BP (Fm-3m)
functional: DFT-r2SCAN
volume: 10 Å³ per atom
measured: BP (F-43m): volume 11.77 Å³/atom (diffraction)

metallic rhodium (No. 225)
functional: DFT-r2SCAN
average DOS within approximately ±0.4 eV of the Fermi level: 1.296 states/eV per atom

2H-CuInO2 (P63/mmc)
functional: DFT-PBEsol
ρ_calc: 6.380 g cm⁻³
avg. NN distance rNN: 1.915 Å
unit cell dimension a: 3.310 Å
unit cell dimension c: 11.54 Å
avg. NN distance at the In site (6 neighbors): 2.185 Å

calcium difluoride (No. 225)
functional: DFT-PBEsol
volume: 13 Å³ per atom
measured: volume 13.59 Å³/atom (diffraction)

P-AlTi3C, -1.5% biaxial strain in the (001) plane
functional: r²SCAN+rVV10
calculated electronic band gap: 0.0 eV

aluminium (No. 225), at 12 GPa
functional: DFT-r2SCAN
average DOS within approximately ±0.2 eV of the Fermi level: 0.313 states/eV per atom
average Fermi velocity: 15.77 10⁵ m/s
free-carrier plasma energy averaged over all directions: 12.47 eV
⟨ρλ⟩ (orientational average): 5.501 10⁻¹⁶ Ω m²
measured: Al (Fm-3m) at ambient pressure: plasma energy 14.76 eV (Drude parameter), product of resistivity and mean free path 7.6 10⁻¹⁶ Ω m² (single crystal, by Fuchs' model, residual resistivity against thickness)

hcp osmium, +2.25% shear strain between [0001] and [1-100]
functional: DFT-PBEsol
electron-phonon coupling strength λ: 0.416
electronic mean free path at T = 300 K: 8.547 nm
measured: unstrained Os (P63/mmc): electron–phonon coupling constant 0.39 (empirical, from tunnelling, Tc and specific heat)

HgZn2SSe2 (No. 119)
functional: DFT-PBEsol
ΔEf: -0.5 eV atom⁻¹